Simulation summary

Ba2ZrTiO6 (Fm-3m) by DFT (r2SCAN) (remark: doubtful: it includes the strain energy of another functional's geometry) -> heat of formation -3.52 eV per atom
fluorite TiO2 (Fm-3m) by vdW-DF-C09 -> average volume per atom 9.2 Å³ per atom; vs experimental value: TiO2 (P42/mnm): volume 10.38 Å³/atom (diffraction)
MoSSe, nanosheet by HSE03 -> E$_{vac}$ − E$_{VBM}$ 5.88 eV
trigonal AlIn$_2$As$_3$ (P3m1) by revPBE+D3(BJ) -> average volume per atom 26.1 Å³ per atom
PbO, sheet, +2% biaxial strain in its plane by DFT-PBE -> average nearest-neighbor distance ⟨d$_{NN}$⟩ 2.370 Å, separation of the outermost nuclei along the surface normal 2.330 Å, shortest O nearest-neighbour distance 2.370 Å, largest O–ligand distance in the first coordination shell 2.370 Å
rhombohedral MoSnNa$_2$O$_6$ (R$\bar{3}$) by DFT-PBE -> elastic constant C$_{13}$ 78.00 GPa, elastic constant C$_{33}$ 205.3 GPa, elastic constant C$_{44}$ 31.52 GPa
ilmenite-type MnSnO3 (R-3), at 6 GPa by PBEsol+U -> largest on-site spin moment 4.612 μB
trigonal Zn$_6$S$_5$Se (P3m1) by PBEsol+D3 (remark: doubtful: it includes the strain energy of another functional's geometry) -> heat of formation -0.74 eV per atom
trigonal Ta$_3$GeSn$_2$ (P3m1) by DFT (r2SCAN) -> D(E) averaged from about 0.2 eV below to about 0.2 eV above E$_F$ 0.639 states/eV per atom
NbSe$_2$ (niobium diselenide), nanosheet, biaxial strain ε$_∥$ = +1.5% by DFT (r2SCAN) (remark: without LO-TO splitting) -> highest optical phonon frequency at Γ 282 cm^-1
orthorhombic MnTe (manganese(II) telluride) (Cmc2$_1$), uniaxial [010] strain of -0.75% by PET-OMat-S (machine-learned potential) (remark: doubtful) -> strain energy 0.143 meV atom⁻¹, uniaxial stress (tension positive) -0.211 GPa
ScBP2 (P-3m1) by rVV10 -> heat of formation -0.40 eV per atom
tetragonal Al$_6$WTi (P4/mmm) by DFT (LDA) -> D(E) averaged from about 0.2 eV below to about 0.2 eV above E$_F$ 0.353 states/eV per atom
trigonal CoMo$_2$MnGe$_2$ (P3m1) by DFT-PBEsol -> D(E) averaged from about 0.2 eV below to about 0.2 eV above E$_F$ 0.645 states/eV per atom, electron spin polarization in an energy window around E$_F$ 0.52 %, largest on-site spin moment 2.616 μB
orthorhombic WZrO$_5$ (Pmn2$_1$), biaxial ε$_∥$ = +1.2%, (010) plane by vdW-DF-cx -> calculated bandgap 0.81 eV
Hf3Zr3TiN7 (I4mm) by DFT-PBE -> average volume per atom 11.6 Å³ per atom
rhombohedral SnCdMgGeO$_6$ (R3), biaxial ε$_∥$ = -3%, (0001) plane by vdW-DF-cx -> directional harmonic mean hole mass ⟨1/m$_h$*⟩⁻¹ 1.728 m₀, strain energy 22.37 meV atom⁻¹, average in-plane stress (σ$_{xx}$ + σ$_{yy}$)/2 (tensile > 0) -10.86 GPa
tetragonal B$_3$P$_2$As (I$\bar{4}$m2) by DFT (r2SCAN) -> directional harmonic mean hole mass ⟨1/m$_h$*⟩⁻¹ 0.251 m₀
BiSbS3, sheet, +0.75% uniaxial strain in its plane, at right angles to a shortest lattice vector by DFT (r2SCAN) (remark: doubtful) -> E$_{vac}$ − E$_{VBM}$ 6.24 eV
cubic Ti (titanium) (Fm$\bar{3}$m) by DFT-PBEsol -> average volume per atom 16.6 Å³ per atom; vs experimental value: Ti (P63/mmc): volume 17.66 Å³/atom (diffraction)
hexagonal GaInSc$_2$O$_6$ (P$\bar{6}$m2) by hybrid DFT (HSE06) -> calculated smallest direct gap 4.208 eV
trigonal Al$_8$Se$_7$S (P3m1) by DFT (LDA) -> heat of formation -0.75 eV per atom
rhombohedral NbHfCN (R3m), biaxial ε$_∥$ = +1.5%, (0001) plane by PET-MAD-S 1.6 (machine-learned potential) -> strain energy 6.776 meV atom⁻¹, average in-plane stress (σ$_{xx}$ + σ$_{yy}$)/2 (tensile > 0) 6.222 GPa
rhombohedral AlGaO$_3$ (R3), biaxial ε$_∥$ = +2.25%, (0001) plane by PW91 -> calculated smallest direct gap 3.146 eV; vs experimental value: AlGaO3 (alloy, R-3c): band gap 6.45 eV (film, XPS energy-loss onset)
cubic double perovskite strontium chromium rhenium oxide, biaxial ε$_∥$ = -1.2%, (110) plane by SevenNet-0 (machine-learned potential) -> average volume per atom 12.4 Å³ per atom
orthorhombic Zn$_3$CaO$_4$ (Amm2), biaxial ε$_∥$ = -2%, (010) plane by DFT (r2SCAN) -> calculated smallest direct gap 1.711 eV
CuO (P42/mmc), +2.4% uniaxial strain along [001] by DFT-PBE -> D(E) averaged from about 0.2 eV below to about 0.2 eV above E$_F$ 0.567 states/eV per atom, average electron speed at the Fermi level 2.927 10⁵ m/s, strain energy 4.344 meV atom⁻¹, uniaxial stress (tension positive) 5.282 GPa
orthorhombic CdMg$_3$F$_8$ (Cmmm), uniaxial [100] strain of +3% by DFT-PBEsol -> strain energy 4.817 meV atom⁻¹, uniaxial stress (tension positive) 4.281 GPa
Mg2GeO2Te2 (Cm) by MACE-MPA-0 (machine-learned potential) -> lowest zone-center optical phonon frequency (negative if imaginary) 17.61 cm^-1
trigonal MoWB$_4$ (P$\bar{3}$m1), P$\bar{3}$m1 atomic arrangement with 0% mixed pairs by MACE-MPA-0 (machine-learned potential) -> elastic constant C$_{44}$ 165.1 GPa, frequency of the highest optical mode at Γ in the computed cell 858.6 cm^-1, E$_{rel}$ (reference: P$\bar{3}$m1 ordering, 14% unlike pairs) 4.023 meV atom⁻¹
orthorhombic ZnCdMgO$_3$ (Imm2), uniaxial [100] strain of +3% by PBE0@PBE -> calculated smallest direct gap 2.973 eV
tetragonal Ru$_2$BiNaO$_6$ (P4mm) by DFT-PBE (remark: doubtful) -> magnetic moment per atom 0.05 μ_B/atom